{"compound": "Y2Ni17", "space_group": "P63/mmc, No. 194", "method": "r²SCAN", "maximum magnetic moment on an individual atom [Bohr magnetons]": 0.66, "saturation magnetisation μ_0M_s [T]": 0.45, "magnitude of the spin polarization at the Fermi level [%]": 67, "FM stabilisation energy against the most favourable competing order [meV per magnetic atom]": 23, "expt.": "saturation moment per atom 0.242 μB (magnetic measurement)"}
{"compound": "NiTiO2F2", "space_group": "I41md, No. 109", "method": "r2SCAN+U", "maximum magnetic moment on an individual atom [Bohr magnetons]": 1.73, "saturation magnetisation μ_0M_s [T]": 0.00, "FM stabilisation energy against the most favourable competing order [meV per magnetic atom]": -3.8}
{"compound": "wurtzite manganous oxide", "method": "PBE+U", "maximum magnetic moment on an individual atom [Bohr magnetons]": 4.06, "saturation magnetisation μ_0M_s [T]": 0.00, "FM stabilisation energy against the most favourable competing order [meV per magnetic atom]": -114, "expt.": "MnO (rhombohedrally distorted rocksalt, antiferromagnetic, Fm-3m): ordered moment 4.55 μB (for Mn, 7.7 K, neutron powder diffraction)"}
{"compound": "Eu4Cr2N5H3", "space_group": "Pmmm, No. 47", "method": "r²SCAN", "maximum magnetic moment on an individual atom [Bohr magnetons]": 6.33, "saturation magnetisation μ_0M_s [T]": 2.08, "magnitude of the spin polarization at the Fermi level [%]": 100, "FM stabilisation energy against the most favourable competing order [meV per magnetic atom]": 42}
{"compound": "MnFeF4", "space_group": "P2/m", "method": "r2SCAN+U", "maximum magnetic moment on an individual atom [Bohr magnetons]": 4.22, "saturation magnetisation μ_0M_s [T]": 0.76, "FM stabilisation energy against the most favourable competing order [meV per magnetic atom]": -10.8}
{"compound": "KCo2F6", "space_group": "F-43m", "method": "HSE06", "maximum magnetic moment on an individual atom [Bohr magnetons]": 3.18, "saturation magnetisation μ_0M_s [T]": 0.00}
{"compound": "KYCo2O5", "space_group": "P-421m, No. 113", "method": "r2SCAN+U", "maximum magnetic moment on an individual atom [Bohr magnetons]": 2.77, "saturation magnetisation μ_0M_s [T]": 0.00, "FM stabilisation energy against the most favourable competing order [meV per magnetic atom]": -291}
{"compound": "LaNi3Pt2", "space_group": "Cmmm, No. 65", "method": "r²SCAN", "maximum magnetic moment on an individual atom [Bohr magnetons]": 0.62, "saturation magnetisation μ_0M_s [T]": 0.20, "magnitude of the spin polarization at the Fermi level [%]": 49, "FM stabilisation energy against the most favourable competing order [meV per magnetic atom]": 22}
{"compound": "Mn3Co6Sn2As", "space_group": "Cmmm, No. 65", "method": "r²SCAN", "maximum magnetic moment on an individual atom [Bohr magnetons]": 3.60, "saturation magnetisation μ_0M_s [T]": 1.23, "magnitude of the spin polarization at the Fermi level [%]": 72, "FM stabilisation energy against the most favourable competing order [meV per magnetic atom]": 53}
{"compound": "Li2FeO3", "space_group": "Cc, No. 9", "method": "r2SCAN+U", "maximum magnetic moment on an individual atom [Bohr magnetons]": 3.27, "saturation magnetisation μ_0M_s [T]": 0.00, "FM stabilisation energy against the most favourable competing order [meV per magnetic atom]": -47.6}
{"compound": "NaGdSiS4", "space_group": "P212121, No. 19", "method": "r²SCAN", "remark": "the magnetic order is undecided", "maximum magnetic moment on an individual atom [Bohr magnetons]": 6.98, "saturation magnetisation μ_0M_s [T]": 0.00, "FM stabilisation energy against the most favourable competing order [meV per magnetic atom]": 0.0}
{"compound": "Mg3CrS4", "space_group": "I4/mcm", "method": "r2SCANh", "maximum magnetic moment on an individual atom [Bohr magnetons]": 3.50, "saturation magnetisation μ_0M_s [T]": 0.34, "FM stabilisation energy against the most favourable competing order [meV per magnetic atom]": 1}